Simulation summary

Within r2SCAN+D3(BJ), Hf2ZrNbN4 in R-3m is found to have an enthalpy of formation of -1.79 eV per atom. Within DFT (LDA), a Zn-on-Cu substitution (next to 4 Al and 10 Cu) in Ru2Cu7Al3 in P3m1 (3.57% Zn doping) is found to have a DOS near E_F (about ±0.4 eV) of 0.508 states/eV per atom. The neutral Al self-interstitial in La2AlSi in Amm2 (pure-element reservoirs, 48-atom supercell) was studied in hybrid DFT (HSE06) (remark: doubtful: it includes the strain energy of another functional's geometry), where its E_f equals 2.07 eV. Within DFT-PBEsol, a Ca-on-Sc substitution in Y4ScAs5 in I4/m (1-in-4 replacement) is found to have a DOS near E_F (about ±0.4 eV) of 0.169 states/eV per atom. An Al-on-In substitution in La3RhPt2In3 in P31m (1-in-9 replacement) was studied in DFT (r2SCAN), where its DOS near E_F (about ±0.4 eV) equals 0.635 states/eV per atom. Within MACE-MPA-0 (machine-learned potential), the (001) facet of ordered Ba0.5Sr0.5 in Fd-3m (9.6 Å thick film) is found to have a surface energy σ of 0.28 J/m². A freestanding sheet of 1T-SnSSe (3 ML) was studied in HSE06@PBE, where its calculated electronic band gap equals 1.28 eV. Experiment gives SnSSe (alloy, P-3m1) a band gap of 1.59 eV (nanostructure, diffuse reflectance). Within MACE-MPA-0 (machine-learned potential), Sc2MoO6 in P4_2/mnm (remark: without LO-TO splitting) is found to have a highest optical phonon frequency at Γ of 778 cm^-1. Co2Pt3NiCuAu in P-1 was studied in DFT-PBEsol, where its total magnetic moment per atom equals 0.62 Bohr magnetons per atom. MnNi2Zn in Fm-3m was studied in HISS, where its DOS near E_F (about ±0.2 eV) equals 0.175 states/eV per atom, its spin polarisation of the electronic states near the Fermi level equals 26.39 % and its largest atomic spin magnetic moment equals 4.098 Bohr magnetons. Ba2MgAl7 in P-4m2 was studied in DFT (r2SCAN), where its DOS near E_F (about ±0.4 eV) equals 0.271 states/eV per atom. Within hybrid DFT (HSE06), a neutral missing Sn atom in Hf3SnN2 in P6_3/mmc (simulation box of 36 atoms) is found to have a DOS near E_F (about ±0.4 eV) of 0.270 states/eV per atom. Within DFT-PBEsol, Cu4As in I4/m is found to have an elastic stiffness c33 of 182.5 GPa, an elastic stiffness c44 of 51.59 GPa, a Voigt-Reuss-Hill Poisson ratio ν_VRH of 0.378, an aggregate compressional wave velocity V_P of 4.678 km/s, a polycrystalline shear wave velocity of 2.073 km/s and a θ_D from elastic constants of 301.4 K. The (010) surface of ScTi2N2 in Immm (4.1 Å film) was studied in DFT-PBEsol, where its WF equals 2.95 eV. Within DFT-PBEsol, Bi substituting for Sb (site 2 of 2) in In2PSb in P1 (1 in 9) is found to have a calculated electronic gap between occupied and empty levels of 0.000 eV. Within PET-OMat-S (machine-learned potential), a neutral missing Co atom (next to 2 Fe and 6 Mn) in Mn5FeCo6 in Cmmm (pure-element reservoirs, 36-atom supercell) is found to have an E_f of 1.66 eV. Within DFT (r2SCAN), neutral Pt on the Al site in Pt6PdAl in P4/mmm (simulation box of 32 atoms) is found to have a DOS near E_F (about ±0.4 eV) of 0.989 states/eV per atom. Within DFT (r2SCAN), a Rh-on-Si substitution (6-fold site) in Pt2Si3 in P6_3/mmc (16.7% Rh doping) is found to have a lattice parameter along the a axis of 3.928 Å, a lattice constant c of 12.00 Å, a ⟨d⟩ from the doped site to its 6 NNs of 2.691 Å and a relative change in mean atomic volume of 0.856 %. A Sc-on-Li substitution in rhombohedral lithium niobate in R3c (1-in-8 replacement) was studied in DFT (r2SCAN), where its lattice parameter along the a axis equals 5.183 Å, its lattice constant c equals 13.93 Å, its ⟨d⟩ from the doped site to its 6 NNs equals 2.123 Å and its relative change in mean atomic volume equals 2.096 %. TaW2Mo2 in R-3m was studied in EAM (force field) (remark: without LO-TO splitting), where its highest optical phonon frequency at Γ equals 233 cm^-1. A neutral S-on-Se antisite (next to 3 Hg and 1 Zn) in HgZn2SSe2 in P3m1 (24-atom cell, from the pure elements) was studied in hybrid DFT (HSE06), where its E_f equals -0.09 eV. A Ge-on-Si substitution (4-fold site) in La2Au4GaSi3 in P-4m2 (1-in-12 replacement) was studied in hybrid DFT (HSE06), where its DOS near E_F (about ±0.4 eV) equals 0.284 states/eV per atom. Within hybrid DFT (HSE06), Cs2MgI4 in I4/mmm is found to have a calculated electronic band gap of 3.54 eV. Within DFT-PBEsol, the (10-10) facet of MnPtF6 in R-3 (7.6 Å thick film) (remark: not the ground state) is found to have a largest atomic spin magnetic moment of 3.823 Bohr magnetons. The (110) surface of MgSc3Fe2 in P4/mmm (8.8 Å film) was studied in DFT (r2SCAN), where its WF equals 3.59 eV. Within DFT (LDA), the (11-20) surface of Ti4InSnC2 in P-6m2 (4.7 Å film) (remark: doubtful: it includes the strain energy of another functional's geometry) is found to have a surface energy σ of 2.42 J/m². Within DFT-PBEsol, the (001) facet of ScAgTe2 in P-42_1m (13.7 Å thick film) is found to have a VBM depth below vacuum of 5.05 eV. The neutral Li self-interstitial in CsLiZrF6 in P312 (pure-element reservoirs, 27-atom supercell) was studied in DFT (r2SCAN), where its E_f equals 0.40 eV. The (100) facet of CaAuIn in Pnma (3.6 Å thick film) was studied in hybrid DFT (HSE06), where its WF equals 2.86 eV. Within r2SCAN+rVV10, the (001) facet of TiNbCN in C2/m (15.5 Å thick film) is found to have a WF of 3.14 eV. MoNi6Zn in P4/mmm was studied in DFT (r2SCAN), where its DOS near E_F (about ±0.4 eV) equals 0.648 states/eV per atom. Within SG4, Ba2Cu2O3 in C2/m is found to have a lowest zone-centre optic mode frequency (negative when imaginary) of 50.74 cm^-1, a direction-averaged optical dielectric constant of 4.666 and an isotropically averaged refractive index n(λ → ∞) of 2.160.